GGA-PBEsol predicts that Sb₂O (space group Cmce) (at 6 GPa) has a mean atomic volume of 20.2 A^3/atom.

MACE-MPA-0+D3(BJ) (machine-learned potential) gives ordered Cd₀.₅Hg₀.₅I₂ (space group P4̄m2) a formation energy of -0.74 eV atom⁻¹.

r²SCAN predicts that CsRb2Ni2F7 (space group I4/mmm) has a max. atomic spin moment ms of 1.740 μ_B.

GGA-PBE predicts that Hf₂GeSiO₈ (space group I4̄) (-1.5% (110) biaxial strain) has a theoretical smallest direct gap of 4.559 eV.

mBJ predicts that BaHfSi₃O₉ (space group P6̄c2) (-0.8% (0001) biaxial strain) has a theoretical Eg of 7.33 eV.

PET-MAD-S 1.6 (machine-learned potential) predicts that SnHgSeTe (space group Pm) (remark: doubtful: it includes the strain energy of another functional's geometry) has a formation energy of -0.21 eV atom⁻¹.

PET-OMat-S (machine-learned potential) gives ordered Sn₀.₅Ge₃.₅Pb₃ (space group C2) (remark: without LO-TO splitting) a highest optical phonon frequency at Γ of 193 cm-1.

GGA-PBE gives PbGeSi₄N₈ (space group Pm) a mean atomic volume of 12.1 A^3/atom.

DFT-LDA predicts that InGa₃Se₃S (space group P3m1) (at 3 GPa) has a theoretical smallest direct gap of 0.487 eV.

GGA-PBE predicts that NbSi₂O₆ (space group C222) has a bulk elastic modulus of 86 GPa.

GGA-PBE gives LiFeF₄ (space group I4₁/amd) (remark: not the ground state) a mean atomic volume of 11.7 A^3/atom.

PET-MAD-S 1.6 (machine-learned potential) gives CuInSe2 (space group P3m1) a mean atomic volume of 24.5 A^3/atom. Experimentally, CuInSe2 (I-42d) has a volume of 24.30 Å³/atom (293 K, diffraction).

PW91 gives Ag₃Cu₂In (space group P6̄m2) (remark: doubtful) a density of states within about 0.2 eV of the Fermi energy of 0.243 states/eV per atom.

GGA-PBEsol predicts that CaZnO₂ (space group P3m1) has a G_VRH of 23.27 GPa, a Young's modulus E in the Hill approximation of 64.82 GPa, a C11 of 136.5 GPa, a C12 of 80.76 GPa and a C13 of 85.27 GPa.

DFT-LDA gives PtGe (space group F-43m) a formation energy of -0.12 eV atom⁻¹. In the lab, PtGe (Pnma) shows a formation enthalpy of -91 kJ/mol (by direct synthesis calorimetry).

mBJ gives K2CaC2O6 (space group R-3m) (-1.5% biaxial strain in the (0001) plane) (remark: doubtful) a harmonic average of the effective mass of holes over crystal directions of 2.829 m₀.